Computed values

Ag4AuIn in P2/m, no. 10 by HSE03 -> calculated band gap 0.00 eV
B4InP2Sb3 in R3m, no. 160, at a pressure of 4 GPa by DFT-PBEsol (remark: without LO-TO splitting) -> highest Γ-point phonon frequency 746 1/cm
BiIn2Ni4SbTi4 in I-4, no. 82, (001) biaxial strain, ε = -1% by DFT-PBEsol -> calculated direct band gap 0.414 eV
AlCdGaSSe3 in P1, no. 1, +2% biaxial strain parallel to (001), zero out-of-plane strain by DFT-r2SCAN -> calculated direct band gap 2.354 eV
Ag3PS4 in P-43m, no. 215 by SOGGA11 -> mean atomic volume 24.5 A^3/atom; vs lab value: Ag3PS4 (Pmn21): volume = 21.32 Å³/atom (diffraction)
CaHfO6Sb2 in R3, no. 146 by DFT-r2SCAN (remark: doubtful) -> lowest zone-center optical phonon frequency (negative if imaginary) 26.62 1/cm, ε∞ (isotropic average) 3.773, long-wavelength refractive index n∞ averaged over polarisation directions 1.942, extraordinary minus ordinary refractive index -0.078
Co7Ir in Fm-3m, no. 225 by PET-OMat-S (machine-learned potential) -> lowest zone-center optical phonon frequency (negative if imaginary) 91.57 1/cm
CsRhSe2 in R-3m, no. 166 by PET-OMat-S (machine-learned potential) (remark: without LO-TO splitting) -> highest Γ-point phonon frequency 224 1/cm
Cu4PdSb in F-43m, no. 216, at a pressure of 8 GPa by DFT-HSE06 -> lowest zone-center optical phonon frequency (negative if imaginary) 44.06 1/cm
GeO2 in Pna2_1, no. 33 by DFT-r2SCAN (remark: doubtful: two programs disagree under PBEsol) -> mean atomic volume 15.4 A^3/atom; vs lab value: GeO2 (P42/mnm): volume = 9.20 Å³/atom (diffraction)
Cd3Te4Zn in R3m, no. 160 by LMBJ -> hole effective mass mh* harmonically averaged over directions 0.323 m₀
AuIn2Rh in P4/mmm, no. 123, lattice parameters set to IrRhIn2 values by DFT-PBEsol -> DOS near EF (about ±0.2 eV) 0.380 states/eV per atom, average electron speed at the Fermi level 7.811 10⁵ m/s, Drude ħω_p (rms average over x, y and z) 6.595 eV, Drude ħω_p (ab-plane component) 7.036 eV, free-carrier plasma energy in the c direction 5.609 eV, (ρλ)_avg over directions 9.867 10⁻¹⁶ Ω m²
BeCu2GeSe4 in I-42m, no. 121 by PET-OMat-S (machine-learned potential) -> Hill-averaged shear modulus GH 31.15 GPa, Hill-averaged Young's modulus 80.31 GPa, elastic stiffness coefficient c11 88.49 GPa, elastic stiffness coefficient c12 50.05 GPa, elastic stiffness coefficient c13 49.79 GPa, elastic stiffness coefficient c33 95.60 GPa
PtScZn in P-62m, no. 189 by DFT-PBEsol -> bulk modulus K 129 GPa
Al2Cl2SSe in P-1, no. 2 by HISS (remark: doubtful: it includes the strain energy of another functional's geometry) -> alloy formation enthalpy from the C2/m parent compounds AlSCl and AlSeCl 0.398 meV per atom
Ir2LiZr in P4/mmm, no. 123, lattice parameters set to ZrIr2Zn values by vdW-DF3-opt1 (remark: doubtful) -> average electron speed at the Fermi level 4.546 10⁵ m/s